Computed values

We ran TM on neutral V_Mo in orthorhombic MoAs2 in Cmc2_1 (As-rich limit, 36-atom supercell) (remark: doubtful: it includes the strain energy of another functional's geometry) and found that its defect formation energy is 1.40 eV. When trigonal Co2AgAl(11-20) in P3m1 (8.1-Å-thick slab) is calculated with GGA-PBEsol, the workfunction is 4.30 eV. When neutral V_C (next to 6 Zr) in trigonal HfZrCTe in P-3m1 (32 atoms per supercell) is calculated with GGA-PBEsol, the electronic density of states near the Fermi level (within about 0.4 eV) is 0.365 states/eV per atom. We ran DFT-LDA on α-Ti and found that its electronic density of states near the Fermi level (within about 0.4 eV) is 1.396 states/eV per atom. We ran GGA-PBEsol on tetragonal HfTiNbPd(110) in P4mm (6.9-Å-thick slab) and found that its surface energy per unit area is 2.14 J/m^2. We ran r²SCAN+SOC on neutral V_Ge (3-fold site) in monoclinic Ni2Zr3Ge4 in C2/m (27 atoms per supercell) and found that its electronic density of states near the Fermi level (within about 0.4 eV) is 0.505 states/eV per atom. We ran DFT-LDA on the (110) surface of RuPtNi2 in P4/mmm (5.6 Å film) (remark: doubtful) and found that its electronic density of states near the Fermi level (within about 0.2 eV) is 1.558 states/eV per atom. When rhombohedral ZrNb2Fe9 in R-3m is calculated with r2SCAN meta-GGA, the electronic density of states near the Fermi level (within about 0.4 eV) is 0.761 states/eV per atom, the spin polarization ratio near the Fermi energy is -9.96 % and the maximum local spin moment is 2.364 μ_B. When neutral Ag_I (site 2 of 2) in triclinic AgGaBr2I2 in P1 (30 atoms per supercell) is calculated with r²SCAN+rVV10, the calculated widest band gap in the vicinity of the Fermi level is 2.692 eV and the calculated energy gap between occupied and unoccupied states is 2.692 eV. When NbW3Se4Te4 in Pm is calculated with OFR2, the electronic density of states near the Fermi level (within about 0.4 eV) is 0.374 states/eV per atom. We ran GGA-PBEsol on orthorhombic ZrNb2Mo2(001) in Cmcm (7.0-Å-thick slab) and found that its workfunction is 4.66 eV. When neutral B_Ga in orthorhombic GaAl2BAs4 in Pmm2 (64-atom supercell, referenced to the pure elements) is calculated with vdW-DF-cx (remark: doubtful: it includes the strain energy of another functional's geometry), the defect formation energy is 1.42 eV. We ran r2SCAN meta-GGA on Zn substituting for Ag in SrAgCuSi2 in I-4m2 (1 in 5) and found that its cell length a is 4.267 Å, its c-axis lattice parameter is 10.22 Å, its average nearest-neighbor distance at the 4-coordinate dopant site is 2.495 Å and its per-atom volume change ΔV/V_0 is -0.757 %. When orthorhombic Sc4AsTe3 in Cmmm is calculated with r2SCAN meta-GGA, the cell length a is 8.262 Å, the cell length b is 11.60 Å and the c-axis lattice parameter is 4.060 Å. We ran GGA-PBEsol on the (100) surface of K4OBr2 in I4/mmm (7.7 Å film) and found that its electron affinity (EA) is 1.72 eV. We ran GGA-PBEsol on neutral Vac_V (next to 1 Co and 7 Mn) in rhombohedral V2Mn3CoSi2 in R3m (32-atom supercell, referenced to the pure elements) and found that its defect formation energy is 3.37 eV. We ran HSE06 hybrid DFT on Cd substituting for Mg in MgPd4In3 in I4/mmm (1 in 4) and found that its electronic density of states near the Fermi level (within about 0.4 eV) is 0.276 states/eV per atom. We ran r²SCAN+D3(BJ)-ATM on an ultrathin sheet of rhombohedral Li2HfCl6 in R-3 (number of layers: 3) and found that its cleaving energy is 0.17 J/m^2. We ran HSE06 hybrid DFT on hexagonal CaZnGe(10-10) in P-62m (6.0-Å-thick slab) and found that its calculated E_gap is 0.00 eV. We ran PET-MAD-S 1.6 (machine-learned potential) on Cs4HF2Br in Pmmm and found that its mean atomic volume is 34.3 Å³/atom. When orthorhombic Lu5ScZn5Si in Cmm2 is calculated with vdW-DF-cx (remark: doubtful: it includes the strain energy of another functional's geometry), the E_mix (ref. Sc6Zn5Si and Lu6Zn5Si, both Cmmm) is 2.763 meV/atom. When monoclinic Cu4Ga3FeS8 in C2 is calculated with r2SCAN meta-GGA (remark: doubtful: the gap is so narrow that the bands may be crossed or inverted), the calculated E_gap is 0.12 eV. When Hf substituting for Ti (site 1 of 8) in Ti2Ta in P21/m (1 in 32) is calculated with SG4 (remark: doubtful: it includes the strain energy of another functional's geometry), the substitution energy is 0.13 eV. Measurements on undoped CdGeP2 (I-42d) find a band gap of 1.8 eV. When Cl_P in chalcopyrite CdGeP2 in I-42d (on 1 of 16 sublattice sites) is calculated with GGA-PBEsol, the calculated widest band gap in the vicinity of the Fermi level is 0.584 eV and the calculated energy gap between occupied and unoccupied states is 0.584 eV. We ran GGA-PBEsol on rhombohedral Nb3Ti5C8 in R3m and found that its formation energy is -0.83 eV per atom. We ran GGA-PBEsol on rhombohedral B5SbAs4 in R3m and found that its calculated direct band gap is 1.667 eV. We ran optB86b-vdW on Ir_Rh in orthorhombic MgZnRhO4 in Imma (on 1 of 4 sublattice sites) and found that its electronic density of states near the Fermi level (within about 0.4 eV) is 0.552 states/eV per atom, its spin polarization ratio near the Fermi energy is -11.40 %, its total magnetic moment per cell is 1.851 μ_B and its maximum local spin moment is 0.723 μ_B. When a (001) film of Ca3Mg2In2 (about 10 Å thick (on the ordered crystal's own axes), with Li for the outermost Ca) is calculated with r2SCAN meta-GGA, the workfunction is 3.35 eV. We ran r2SCAN meta-GGA on tetragonal Ti5Fe4Rh(110) in P4/mmm (8.3-Å-thick slab) (remark: doubtful) and found that its total magnetic moment per atom is 0.25 Bohr magnetons per atom. We ran SCAN+rVV10 on TiTe3 in P21/m and found that its electronic density of states near the Fermi level (within about 0.4 eV) is 0.342 states/eV per atom. We ran PET-OMAD-S (machine-learned potential) on orthorhombic MoRuAl4(010) in Cmmm (16.9-Å-thick slab) and found that its surface energy per unit area is 1.29 J/m^2. When tetragonal CaNbIr2Al(100) in I-4m2 (4.1-Å-thick slab) is calculated with SG4, the calculated E_gap is 0.00 eV.